Simulation summary

* CrFCl2 [Immm]: vdW-DF-C09 (remark: without LO-TO splitting) ω_max(Γ) 546 cm-1
* Cd7ZnS6Se2 [P3m1]: GGA-PBEsol cell volume per atom 24.9 Å³/atom
* Y₂Zr₂Se₃S₃ [No. 6]: r2SCAN+SOC formation enthalpy -1.91 eV atom⁻¹
* Sc₂IrNi₂Pt [No. 2]: GGA-PBEsol calculated energy band gap 0.00 eV
* Ti₄AgAl₅ [No. 123], [001] axis strained uniaxially by +1.6%: r²SCAN cell volume per atom 16.2 Å³/atom
* monoclinic ZrO2 [P21/c], +4.5% shear strain between [010] and [100]: r²SCAN strain energy Es 9.775 meV per atom, tangential stress 5.850 GPa
* CdTiO₃ [No. 62], +1.6% axial strain along [001] at fixed cross-section: M08-SO calculated minimum vertical band gap 6.856 eV, median of the optical transition energies 10.61 eV [experiment: unstrained CdTiO3 (Pnma): band gap = 2.8 eV (powder, diffuse reflectance)]
* Pd₇Pb [No. 225], external pressure of 6 GPa: DFT-LDA calculated energy band gap 0.00 eV
* CrAg5 [Cmmm], spins parallel: GGA-PBEsol cell volume per atom 16.5 Å³/atom
* Ni₅CdAs [No. 123]: r²SCAN density 8.909 g/cm3, mean NN distance 2.402 angstrom, length of lattice vector a 3.709 angstrom, unit-cell edge length c 6.515 angstrom, average nearest-neighbor distance at the 12-coordinate Cd site 2.632 angstrom
* Sb3AsS6 [P21/m]: r2SCAN+D3(BJ) harmonic average of the effective mass of holes over crystal directions 0.560 mₑ
* Na₂MgHgF₆ [No. 146]: evGW0@r2SCAN calculated minimum vertical band gap 6.408 eV
* GaAlPAs [P3m1]: MS2 (remark: doubtful) effective mass of electrons 0.26 mₑ
* SiF₄ [No. 15]: HSE06+D3 (remark: doubtful: two programs disagree under rVV10) length of lattice vector a 9.002 angstrom, unit-cell edge length b 4.430 angstrom, unit-cell edge length c 8.502 angstrom
* AgCuPdSn [No. 47]: SG4 N(E) within ~0.2 eV of EF 0.366 states/eV per atom, mean carrier speed at the Fermi energy 8.812 10⁵ m/s
* LiCd₂GaTe₄ [No. 82]: HSE formation enthalpy -0.66 eV atom⁻¹
* CrPt2Zn [P4/mmm]: r²SCAN bulk elastic modulus 188 GPa
* Cu₃Ag₂Zn [No. 65]: r²SCAN N(E) within ~0.4 eV of EF 0.276 states/eV per atom
* YS₂ [No. 14]: r²SCAN bulk elastic modulus 85 GPa
* CuCAsS [No. 160]: MS2 cell volume per atom 20.5 Å³/atom
* Cs₂TlAlCl₆ [No. 225], cell parameters taken from Cs₂TlRhCl₆: HSE calculated minimum vertical band gap 5.202 eV, G_VRH 8.61 GPa, isotropic Young's modulus in the Voigt–Reuss–Hill (VRH) scheme 22.94 GPa, single-crystal elastic constant C11 46.24 GPa, single-crystal elastic constant C12 10.86 GPa, single-crystal elastic constant C44 5.08 GPa
* C₁₀H₈BrN₃O₂ [No. 11], biaxially strained by +2% in the (001) plane, cell otherwise fixed: TPSSh calculated minimum vertical band gap 3.239 eV
* Mn₃FePdNi₃ [No. 99]: r²SCAN cell volume per atom 12.8 Å³/atom
* CuCr₂S₄ [No. 141], biaxial ε∥ = +1%, (001) plane: optB88-vdW calculated energy band gap 0.00 eV [experiment: unstrained CuCr2S4 (spinel, Fd-3m): band gap = 0 eV (metallic, no gap)]
* Zr₄MoN₃ [No. 194]: AM05+SOC N(E) within ~0.4 eV of EF 0.615 states/eV per atom
* CaOsPtSi2 [I-4m2]: r²SCAN cell volume per atom 17.0 Å³/atom
* Bi2OS2 [P4/nmm]: DD-r2SCANH calculated minimum vertical band gap 1.315 eV [experiment: band gap = 0.99 eV (tetragonal layered, CeOBiS2 type, powder, diffuse reflectance)]
* Ag₃POS₃ [No. 8]: MACE-MPA-0 (machine-learned potential) (remark: without LO-TO splitting) ω_max(Γ) 1007 cm-1
* Co2Al2Pb [P-3m1]: r2SCAN-L N(E) within ~0.2 eV of EF 0.728 states/eV per atom
* BeZnTe₂ [No. 115]: GGA-PBEsol cell volume per atom 24.9 Å³/atom
* HfRuCl₆ [No. 162]: rev-vdW-DF2 cell volume per atom 24.6 Å³/atom
* RuCu₃Al₄ [No. 123]: MACE-MPA-0 (machine-learned potential) formation enthalpy -0.35 eV atom⁻¹